* Li₂Pt(OH)₆ [P3̄, No. 147]: r2SCAN+rVV10 ΔEf -1.3 eV atom⁻¹
* Zn₂Sb [C2/m, No. 12]: DFT (r2SCAN) (remark: elastically unstable) stiffness matrix element C46 -9.5 GPa
* GeI₂ [R3̄m, No. 166]: r2SCAN+rVV10 theoretical band gap 2.2 eV [lab value: GeI2 (P-3m1): band gap = 2.59 eV (optical measurement)]
* blue gold (AuIn₂): DFT (r2SCAN) (remark: metallic, and in good metals electrons carry most of the heat) κe (Wiedemann–Franz, 300 K) 94 W m⁻¹ K⁻¹, Pugh's ductility index (B/G) 3.10, P-wave velocity VP 3.11 km/s, shear-wave speed cs 1.48 km/s, average sound velocity 1.66 km/s, Debye characteristic temperature 173 K, κph,min 0.41 W m⁻¹ K⁻¹ [lab value: Debye temperature = 187 K (CaF2 type, calorimetric, from 1.4-4.2 K heat capacity, low-temperature calorimetry)]